DFT results

Within GGA-PBEsol, α-Si3N4 (P31c) ((0001)-plane biaxial strain: -1.2%) (remark: without LO-TO splitting) is found to have a top zone-centre optical mode of 1031 cm-1. Experiment gives unstrained Si3N4 (P31c) a highest zone-centre phonon of 1034 cm⁻¹ (powder, Raman spectroscopy at room temperature).

Within PET-OMat-S (machine-learned potential), Al6AgCo3Pt2 (P-3m1) (remark: without LO-TO splitting) is found to have a top zone-centre optical mode of 311 cm-1.

Within rVV10, As2Se3 (C2/m) (remark: without LO-TO splitting) is found to have a top zone-centre optical mode of 227 cm-1.

Within PET-MAD-S 1.6 (machine-learned potential), fluorite-type CoSi2 (Fm-3m) (-3% uniaxial strain along [111], other dimensions held) (remark: without LO-TO splitting) is found to have a top zone-centre optical mode of 341 cm-1.

ordered ScGa0.5Al0.5O3 (Cm) was studied in SevenNet-l3i5+D3(BJ) (machine-learned potential) (remark: without LO-TO splitting), where its top zone-centre optical mode equals 740 cm-1.

Within GGA-PBEsol, YScInN3 (P3m1) (+1.6% biaxial strain in the (10-10) plane, other dimensions held) (remark: without LO-TO splitting) is found to have a top zone-centre optical mode of 566 cm-1.

Within SevenNet-l3i5 (machine-learned potential), Sn2NTe (Pmm2) (remark: without LO-TO splitting) is found to have a top zone-centre optical mode of 258 cm-1.

Ti2Si3C5 (P3m1) (under uniaxial strain of +0.5% in the [0001] direction) was studied in GGA-PBEsol (remark: without LO-TO splitting), where its top zone-centre optical mode equals 845 cm-1.

Within MEAM (force field), PdCo3 (Imm2) (remark: without LO-TO splitting) is found to have a top zone-centre optical mode of 327 cm-1.

AlRu2Mo (Fm-3m) was studied in GGA-PBE (remark: without LO-TO splitting), where its top zone-centre optical mode equals 305 cm-1.

Within GGA-PBEsol, TiTaC2 (Pmmn) (+2.4% uniaxial strain along [100], other dimensions held) (remark: without LO-TO splitting) is found to have a top zone-centre optical mode of 647 cm-1.

Within SevenNet-l3i5 (machine-learned potential), PbSrF4 (R-3m) (remark: without LO-TO splitting) is found to have a top zone-centre optical mode of 303 cm-1.